HfPtSi in Pnma, +1% biaxial strain in the (001) plane / PBEsol / unit-cell parameter a 6.596 Å / b-axis length 3.905 Å / c 7.448 Å / crystallographic density D_x 13.91 g/cm³ / mean nearest-neighbor separation 2.549 Å / shortest center-to-vertex distance in the Pt coordination polyhedron 2.461 Å [lab value: HfPtSi (Pnma): a = 6.55, b = 3.881, c = 7.505 Å (quoted from experiment, on the paper's own axes)]
monoclinic W2As3 in C2/m, +1.6% uniaxial deformation along [100] / PBE / unit-cell parameter a 13.70 Å / b-axis length 3.276 Å / c 9.770 Å / crystallographic density D_x 11.02 g/cm³ / mean nearest-neighbor separation 2.544 Å / shortest center-to-vertex distance in the W coordination polyhedron 2.548 Å [lab value: W2As3 (C2/m): a = 13.322, b = 3.277, c = 9.593 Å (295 K, powder XRD, on the paper's own axes)]
As4S3Te3 in C2/m, at 3 GPa / r2SCAN+D3(BJ) / unit-cell parameter a 19.04 Å / b-axis length 3.792 Å / c 6.414 Å / crystallographic density D_x 5.606 g/cm³ / mean nearest-neighbor separation 2.553 Å / As-site bond length averaged over the 6 nearest neighbours 2.720 Å
HgO in P3221, +1.5% uniaxial strain along [1-100] / PBE+D3(BJ) / unit-cell parameter a 3.686 Å / c 8.781 Å / crystallographic density D_x 10.55 g/cm³ / average Poisson strain -0.417 % [lab value: unstrained HgO (P3121): a = 3.577, c = 8.681 Å (diffraction); unstrained HgO (trigonal, P3121): density 11.14 g/cm³]